Calculated properties

When AgAuIn4 in P4/mmm is calculated with PET-OMat-S (machine-learned potential), the G_VRH is 17.40 GPa, the Hill-averaged Young's modulus is 46.35 GPa, the C11 is 70.07 GPa, the C12 is 31.73 GPa, the C13 is 36.44 GPa and the C33 is 64.83 GPa.
We ran LDA on rock-salt indium monoselenide (uniaxial [001] strain of +1%) and found that its V/N is 24.0 Å^3/atom.
We ran GGA-PBEsol on Sn₂Cd₂SSe₃ in R3m and found that its V/N is 23.6 Å^3/atom.
When CsInS₂ in R3̄m is calculated with HSE06, the calculated Eg^dir is 3.004 eV and the hole effective mass (harmonic mean over directions) is 0.699 m_e.
We ran LDA on zinc-blende boron arsenide (uniaxial [110] strain of +0.8%) and found that its calculated Eg^dir is 3.208 eV. Experiment gives unstrained BAs (zinc blende, F-43m) a smallest direct gap of 4.12 eV (300 K, spectroscopic ellipsometry).
We ran HSE06 on Nb₈Hf in I4/mmm and found that its calculated bandgap is 0.00 eV.
We ran MACE-MPA-0 (machine-learned potential) on Ti4PAsBiSb in P2/m and found that its formation energy is -0.67 eV atom⁻¹.
When TiCuAl4 in Amm2 is calculated with GGA-PBEsol, the polycrystalline longitudinal sound velocity is 7.173 km s⁻¹, the polycrystalline shear wave velocity is 4.233 km s⁻¹ and the θD from the mean sound velocity is 569.4 K.
We ran DD-RSH-CAM on wurtzite silicon carbide and found that its calculated Eg^dir is 5.299 eV. Experiment gives SiC (cubic, F-43m) a smallest direct gap of 6.0 eV (300 K).
When Bi₆S₂Se₂Te₅ in C2/m is calculated with rVV10, the lowest zone-centre optic mode frequency (negative when imaginary) is 34.09 1/cm.
We ran r²SCAN on Ti₆Ga₂C in P4/mmm (uniaxial [001] strain of -2%) and found that its average lateral strain is 0.564 %.
When MoRh in P21/m is calculated with optB86b-vdW, the V/N is 14.5 Å^3/atom.
When Sc₂TiZnN in P4/mmm is calculated with GGA-PBEsol, the ab-plane ρ × λ is 23.98 10⁻¹⁶ Ω m², the c-axis resistivity–mean free path product is 14.48 10⁻¹⁶ Ω m², the νH is 0.199, the polycrystalline longitudinal sound velocity is 7.483 km s⁻¹, the polycrystalline shear wave velocity is 4.587 km s⁻¹ and the θD from the mean sound velocity is 606.4 K.
When IrNi4Zn5 in P4/mmm is calculated with HSE06, the calculated bandgap is 0.00 eV.
We ran r²SCAN on Ti2C in P-31m and found that its density of states N(E) averaged over approximately EF ± 0.2 eV is 0.982 states/eV per atom.
We ran SevenNet-0 (machine-learned potential) on ZrPdNiSn in F4̄3m and found that its C11 is 127.1 GPa, its C12 is 143.3 GPa and its C44 is 16.49 GPa.
We ran AM05 on Na2Mg2PSb in P4mm and found that its hole effective mass (harmonic mean over directions) is 0.468 m_e.
When Mg₇In in Fm3̄m is calculated with AM05, the density of states N(E) averaged over approximately EF ± 0.2 eV is 0.421 states/eV per atom.
When HgZn₇S₆Te₂ in P3m1 (+3% biaxial strain parallel to (0001)) is calculated with HSE06, the calculated Eg^dir is 1.084 eV.
When AlVO₄ (aluminium vanadate) in Fd3̄m is calculated with r²SCAN, the V/N is 10.9 Å^3/atom.
We ran N12 on MgAgAsO₄ in Cmcm and found that its V/N is 11.9 Å^3/atom.
We ran rev-vdW-DF2 on merenskyite (palladium ditelluride) (uniaxial [112̄0] strain of +2%) and found that its lowest zone-centre optic mode frequency (negative when imaginary) is 71.85 1/cm.
We ran r2SCAN+D4 on CaGa₃Al in I4mm (pressure: 2 GPa) and found that its V/N is 19.3 Å^3/atom.
When Al₂Nb₄MoW₅ in Cm is calculated with GGA-PBEsol, the polycrystalline longitudinal sound velocity is 5.117 km s⁻¹, the polycrystalline shear wave velocity is 2.424 km s⁻¹ and the θD from the mean sound velocity is 321.9 K.
We ran HSE06 on PtCu₂In in I4̄m2 and found that its density of states N(E) averaged over approximately EF ± 0.2 eV is 0.271 states/eV per atom and its average band velocity magnitude at EF is 10.47 10⁵ m/s.
When InGaAl₂N₄ in Pmm2 is calculated with MS1, the calculated bandgap is 1.98 eV.
When Sc3As2Bi in P-3m1 is calculated with HSE06, the calculated bandgap is 0.00 eV.
When Na₂CdBr₄ in Cmmm is calculated with PBEsol+D3(BJ), the G_VRH is 11.12 GPa, the Hill-averaged Young's modulus is 27.80 GPa, the νH is 0.250, the polycrystalline longitudinal sound velocity is 2.808 km s⁻¹ and the polycrystalline shear wave velocity is 1.622 km s⁻¹.
We ran r²SCAN on thortveitite-type cadmium pyrovanadate (remark: without LO-TO splitting) and found that its highest optical phonon frequency at Γ is 933 1/cm.
When InGa₂AsSb₂ in P3m1 (-4.5% biaxial strain parallel to (101̄0)) is calculated with r²SCAN (remark: without LO-TO splitting), the highest optical phonon frequency at Γ is 237 1/cm.
When Sc2TiMnAu8 in I4/mmm is calculated with r²SCAN (remark: without LO-TO splitting), the highest optical phonon frequency at Γ is 249 1/cm.
We ran r²SCAN on MgHg₅Se₄Te₂ in P3m1 (remark: without LO-TO splitting) and found that its highest optical phonon frequency at Γ is 245 1/cm.